Computed values

DFT (r2SCAN) run on FrCdCl₃ in Pm3̄m finished: volume per atom = 29.5 Å3/atom
PET-OMat-S (machine-learned potential) run on TiRh₄Zn₂Mg in P4/mmm finished: volume per atom = 14.3 Å3/atom
DFT (PBEsol) run on Ba₃Fe₂PbO₉ in P3̄m1 (remark: not the ground state) finished: volume per atom = 13.1 Å3/atom
DFT (r2SCAN) run on Ba2ReH7 in Cm, -0.8% biaxial strain in the (001) plane finished: volume per atom = 14.3 Å3/atom
DFT (r2SCAN) run on BaBiPO₆ in P312 finished: volume per atom = 14.6 Å3/atom
DFT (PBEsol) run on YTl2InCl6 in R3 finished: volume per atom = 32.7 Å3/atom
DFT-LDA run on B2 PdAl in Pm3̄m finished: volume per atom = 13.8 Å3/atom
PET-OMat-S (machine-learned potential) run on CsAcSeTe in R3m, uniaxially strained by -2.4% along [0001] finished: volume per atom = 42.5 Å3/atom
DFT (r2SCAN) run on Sc2O3 in P63/mmc finished: volume per atom = 12.2 Å3/atom; vs experiment: Sc2O3 (Ia-3): volume 11.80 Å³/atom (diffraction)
AM05 run on LiSrP in P6̄m2 finished: volume per atom = 22.3 Å3/atom
r2SCAN+D3(BJ)-ATM run on CsIrTe2 in R-3m, +1.5% uniaxial strain along [0001] finished: volume per atom = 30.8 Å3/atom
PET-OMAD-S (machine-learned potential) run on NaCu₃SSe in P3m1 finished: volume per atom = 21.0 Å3/atom
PET-OMAD-S (machine-learned potential) run on Ca₇MgSi₄ in P4̄3m finished: volume per atom = 28.6 Å3/atom
r2SCAN-L run on CdHgS₂ in P4̄m2 finished: volume per atom = 26.2 Å3/atom
DFT (r2SCAN) run on TaNiGa in I4mm finished: volume per atom = 13.9 Å3/atom
HSEsol run on Ru₅Ni in P6̄m2, at 20 GPa finished: volume per atom = 12.0 Å3/atom
HSE03 run on Mn₂B in I4/mcm finished: volume per atom = 8.4 Å3/atom; vs experiment: volume 9.29 Å³/atom (diffraction)
rMS-RPBEl run on Sr₂Ca₂Pb₂P₂BiSb in Cm finished: volume per atom = 33.7 Å3/atom
LC-ωPBE run on LiAg2Al3Te6 in P31m finished: volume per atom = 25.5 Å3/atom
DFT (PBEsol) run on RhTeS2 in C2/m, +0.8% biaxial strain in the (001) plane finished: volume per atom = 20.9 Å3/atom
DFT-LDA run on MgPb₅SSe₅ in P2/m, (001) biaxial strain, ε = +4.5% finished: volume per atom = 26.6 Å3/atom
DFT (r2SCAN) run on FrRbAg₂TeSe in C2/m finished: volume per atom = 34.2 Å3/atom
OFR2 run on SrHfAu₂ in P4/mmm finished: volume per atom = 22.5 Å3/atom
PET-MAD-S 1.6 (machine-learned potential) run on Al₂PSb in P3m1, at 1 GPa finished: volume per atom = 24.4 Å3/atom
hybrid DFT (HSE06) run on HfCuGa in P-6m2 finished: volume per atom = 16.3 Å3/atom
r2SCAN+D3(BJ) run on Mg₄SiGeO₈ in P3m1 finished: volume per atom = 10.6 Å3/atom
PET-MAD-S 1.6 (machine-learned potential) run on Sc₅Nb₂O₁₂ in C2/m, (100) biaxial strain, ε = -1% finished: volume per atom = 11.5 Å3/atom
DFT (PBEsol) run on Ca₃S₂Se in P3̄m1, (101̄0) biaxial strain, ε = -1.2% finished: volume per atom = 23.0 Å3/atom
DFT-LDA run on LiInTe₂ in P3̄m1, at 6 GPa finished: volume per atom = 22.5 Å3/atom
DFT (PBEsol) run on Y2C electride in R-3m finished: volume per atom = 22.3 Å3/atom; vs experiment: volume 22.71 Å³/atom (diffraction)
hybrid DFT (HSE06) run on Ti4Ta4SiGe3 in Amm2, +2.4% biaxial strain in the (100) plane finished: volume per atom = 17.5 Å3/atom
vdW-DF-C09 run on LaAuO₂ in R3̄m, at 4 GPa finished: volume per atom = 18.5 Å3/atom